First-principles data

rhombohedral NaBiSe2 [R-3m] was studied in r2SCAN (remark: doubtful), where its hole effective mass m_h* harmonically averaged over directions equals 0.692 m_e.
Ti4C3 [R-3m] (-1.5% biaxial strain in the (10-10) plane) was studied in PBEsol, where its ε_zz (z normal to the (10-10) plane) equals 1.933 %.
Within vdW-DF2, FeNbS4 [P-6m2] (+1.5% biaxial strain in the (0001) plane) is found to have a magnetization M of 0.29 μB per atom.
Within PET-MAD-S 1.6 (machine-learned potential), cubic CaBi3 [Pm-3m] is found to have a modulus of rigidity (Hill average) of 5.72 GPa, a Hill-averaged Young's modulus of 16.52 GPa, a single-crystal elastic constant C11 of 50.16 GPa, a single-crystal elastic constant C12 of 47.74 GPa, a single-crystal elastic constant C44 of 13.82 GPa and a Poisson's ratio ν_H in the Hill approximation of 0.443.
hexagonal NbMoSe4 [P-6m2] (-0.75% equibiaxial strain in (0001)) was studied in GFN1-xTB (tight binding) (remark: doubtful: it relaxed to a cell whose proportions differ from the given one's by over 8%), where its density of states N(E) averaged over approximately E_F ± 0.2 eV equals 0.795 states/eV per atom, its E(ε) − E(0) equals 0.777 meV atom⁻¹ and its average in-plane stress (tensile positive) equals -1.010 GPa.
A 2D sheet of SnS2 (tin disulfide) (+3% in-plane biaxial strain) was studied in r2SCAN, where its valence band maximum below the vacuum level equals 7.32 eV.
tetragonal LiZnPO4 (lithium zinc phosphate) [I-4] (+2% axial strain in the [001] direction) was studied in GW (G0W0@PBE), where its calculated E_g equals 7.01 eV.
Within PBEsol, orthorhombic SnWO5 [Amm2] ((010) biaxial strain, ε_∥ = +2%, ε_⊥ = 0) is found to have an average nearest-neighbor distance of 1.918 Å.
rhombohedral Al7PAs6 [R3] was studied in r2SCAN, where its hole effective mass m_h* harmonically averaged over directions equals 0.282 m_e.
Within rSCAN, rhombohedral RuBiFe2O6 [R3] (remark: doubtful: it includes the strain energy of another functional's geometry) is found to have an E_f of -1.33 eV/atom.
orthorhombic Sb2Se3 (antimony selenide) [Pnma] (-1.5% equibiaxial strain in (100)) was studied in HSE06@PBE (remark: doubtful), where its calculated E_g equals 1.13 eV. Experiment gives unstrained Sb2Se3 (Pnma) a band gap of 1.2 eV (300 K).
In5P4As [I-4m2] was studied in PBE (remark: doubtful: the gap is so narrow that the bands may be inverted), where its hole effective mass m_h* harmonically averaged over directions equals 0.053 m_e.
Within PBEsol, trigonal YGaN2 [P3m1] (-1.2% equibiaxial strain in (0001)) is found to have a cell volume per atom of 14.5 Å³/atom.
trigonal B3PAsSb [P3m1] was studied in PET-OMAD-S (machine-learned potential), where its frequency of the lowest Γ-point optical mode (negative values denote imaginary frequencies) equals 96.10 cm^-1.
Within LAK, tetragonal ordered Ga0.6Al0.4P [I-4m2] (constrained to the Ga3Al2As5 lattice) is found to have an electron band mass of 0.14 m_e.
spinel trinickel tetrasulfide ((001) biaxial strain, ε_∥ = -2.4%, ε_⊥ = 0) was studied in PBEsol, where its density of states N(E) averaged over approximately E_F ± 0.4 eV equals 0.550 states/eV per atom, its E(ε) − E(0) equals 17.30 meV atom⁻¹ and its average in-plane stress (tensile positive) equals -8.209 GPa.
Within WC, a sheet of In2Ga2Se3Te (+0.75% biaxial strain in its plane) (remark: doubtful) is found to have an electron affinity of 4.01 eV.
InAs [P63/mmc] was studied in PET-MAD-S 1.6 (machine-learned potential), where its modulus of rigidity (Hill average) equals 14.11 GPa, its Hill-averaged Young's modulus equals 39.54 GPa and its energy relative to wurtzite equals 291.6 meV atom⁻¹. Experimentally, InAs (F-43m) has a shear modulus of 29.5 GPa (isotropic average of measured elastic constants) and a Young's modulus of 74 GPa.
Within WC, tetragonal ordered Cs0.5Rb0.5H [P4/mmm] is found to have a hole effective mass m_h* harmonically averaged over directions of 0.706 m_e.
wurtzite magnesium telluride [P6_3mc] (-1.2% equibiaxial strain in (0001)) was studied in SevenNet-0+D3(BJ) (machine-learned potential), where its cell volume per atom equals 32.6 Å³/atom. Experiment gives unstrained MgTe (P63mc) a volume of 33.00 Å³/atom (diffraction).
Within PBEsol, alpha-quartz SiO2 [P3121] (-1% uniaxial strain along [0001]) is found to have an ε(0) of 4.7. When unstrained SiO2 (quartz, P3121) is measured, the static permittivity is 4.5 (at 1.8 GHz).
A 2D sheet of Sb2Te3 (antimony telluride) was studied in PBEsol, where its electron affinity equals 4.29 eV.
tetragonal Na2HgO2 [I4/mmm] (+2.4% shear deformation between [100] and [001]) was studied in PBE (remark: without LO-TO splitting), where its maximum zone-center phonon frequency (no LO-TO splitting) equals 596 cm^-1.
Within PBE, Li2TaNbO6 [R3] is found to have a cell volume per atom of 10.9 Å³/atom.
Hf3SnS8 [P-3m1] was studied in PBE+D3(BJ), where its cell volume per atom equals 21.8 Å³/atom.
Within PBE, tetragonal ordered Sr0.5Ca0.5HfO3 [P4/mmm] (constrained to the SrPbHf2O6 lattice) is found to have an average nearest-neighbor distance of 2.238 Å and an avg. NN distance at the Ca site (12 neighbors) of 2.916 Å.
Within PBEsol, NiGeC [F-43m] (on the lattice of NiSiC) is found to have an average nearest-neighbor distance of 2.167 Å and an avg. NN distance at the Ge site (4 neighbors) of 2.167 Å.
RhCu [Cmmm] (at 3 GPa) was studied in WC, where its density of states N(E) averaged over approximately E_F ± 0.2 eV equals 1.241 states/eV per atom and its mean Fermi velocity ⟨v_F⟩ equals 3.518 10⁵ m/s.
orthorhombic ordered PbZr0.5Ti0.5O3 [Pmm2] (+2.25% equibiaxial strain in (010)) was studied in LDA, where its cell volume per atom equals 13.6 Å³/atom.
double perovskite Ba2CaIrO6 was studied in WC (remark: not the ground state; doubtful), where its density of states N(E) averaged over approximately E_F ± 0.2 eV equals 0.349 states/eV per atom and its spin polarization near the Fermi level equals 25.72 %.
LiPbTiH6 [F-43m] (+1% biaxial strain in the (001) plane) was studied in PBE, where its cell volume per atom equals 11.8 Å³/atom.
Within SevenNet-l3i5 (machine-learned potential), BaSrIrO4 [I4mm] is found to have a modulus of rigidity (Hill average) of 49.86 GPa, a Hill-averaged Young's modulus of 130.3 GPa, a single-crystal elastic constant C11 of 209.6 GPa, a single-crystal elastic constant C12 of 65.04 GPa, a single-crystal elastic constant C13 of 67.49 GPa and a single-crystal elastic constant C33 of 195.7 GPa.